Computed values

Ti2AsPSe8 (C2/m), -3.6% biaxial strain in the (001) plane by rev-vdW-DF2 → volume 21.0 A^3/atom
tetragonal Mn5MoSi2 (No. 115) by PET-OMat-S (machine-learned potential) → volume 11.7 A^3/atom
NbRu5Si4 (P4/mmm) by HSE06 → volume 12.8 A^3/atom
rhombohedral Pb3Sn2SSe4 (No. 160), -4.5% biaxial strain in the (0001) plane by GAM → volume 31.8 A^3/atom
cotunnite-type calcium fluoride by PBEsol → volume 12.2 A^3/atom [experiment: CaF2 (Fm-3m): volume = 13.59 Å³/atom (diffraction)]
Ag2B2SSe3 (C2), C2 order with 50% unlike pairs by PBEsol → volume 17.7 A^3/atom
1T-platinum(IV) sulfide, +2% biaxial strain in the (10-10) plane by LDA → volume 17.1 A^3/atom [experiment: unstrained PtS2 (P-3m1): volume = 18.26 Å³/atom (diffraction)]
tetragonal CrRh4CoAl2 (No. 123) by LDA → volume 12.7 A^3/atom
Ta4AlPb (I422) by LDA → volume 18.0 A^3/atom
monoclinic CoPtNi6Si8 (No. 6), -2% biaxial strain in the (001) plane by PBEsol → volume 12.0 A^3/atom
rhombohedral PbHg2Zn2Se5 (No. 160) by PBEsol → volume 27.6 A^3/atom
trigonal Fe3Pt2Ni (No. 156) by PBEsol → volume 12.8 A^3/atom